Calculated properties

Calculations on Hf4TiCN4 (No. 160) ((0001)-plane biaxial strain: -1.5%) with MACE-MPA-0 (machine-learned potential) yield a V/N of 11.2 Å3/atom.
Calculations on RbZn4As3 (No. 123) ((001)-plane biaxial strain: +1.5%) with LDA yield a calculated band gap of 0.00 eV. Experimentally, unstrained RbZn4As3 (P4/mmm) has a band gap of 0.58 eV (polycrystal, Arrhenius fit of intrinsic resistivity above 595 K).
With GW (G₀W₀@PBE), we obtain for tetragonal lead titanate (No. 99) ((001)-plane biaxial strain: +2.4%) a calculated band gap of 3.30 eV.
Calculations on ordered Hf0.5Zr0.5O2 (No. 166) with LAK (remark: doubtful: it includes the strain energy of another functional's geometry) yield a heat of formation of -3.80 eV atom⁻¹.
With r2SCAN, we obtain for sodium zinc antimonide (No. 129) a V/N of 24.2 Å3/atom. Experimentally, it has a volume of 24.61 Å³/atom (diffraction).
Calculations on CuAu-ordered In0.5Ga0.5Sb (No. 115) with r2SCAN yield an elastic tensor component C44 of 33.45 GPa, a Hill-averaged Poisson ratio of 0.264, a calculated Vickers hardness (empirical relation) of 3.949 GPa, a polycrystalline longitudinal sound velocity of 3.833 km/s, a v_t (polycrystal) of 2.171 km/s and a Debye temperature derived from elastic moduli of 226.3 K.
Calculations on ordered PbS0.5Te0.5 (No. 25) ((100)-plane biaxial strain: +1.5%) with r2SCAN yield a directionally averaged hole effective mass (harmonic mean) of 0.145 m0, a strain energy of 2.977 meV per atom and an average in-plane stress (tensile positive) of 1.004 GPa.
With PBE, we obtain for MoTaS4 (P-6m2) (remark: doubtful: it includes the strain energy of another functional's geometry) a heat of formation of -1.03 eV atom⁻¹.
With LDA, we obtain for Mg2ZnO3 (No. 164) ((0001)-plane biaxial strain: -1%) a strain energy of 2.416 meV per atom and an average in-plane stress (tensile positive) of -4.171 GPa.
Calculations on ordered Ge0.25Sn0.75O (No. 8) (external pressure of 2 GPa) with rev-vdW-DF2 yield a lattice parameter a of 4.878 Å, a lattice constant b of 4.642 Å, a lattice constant c of 11.40 Å, a ρ_calc of 6.343 g/cm³ and an avg. NN distance r_NN of 2.072 Å.
Calculations on B2NP (No. 46) with GFN1-xTB (tight binding) yield a V/N of 8.9 Å3/atom.
With MS2, we obtain for AuGa2 (No. 225) an electronic DOS in a window of about ±0.2 eV centered on the Fermi energy of 0.292 states/eV per atom and a mean Fermi velocity ⟨v_F⟩ of 11.48 10⁵ m/s.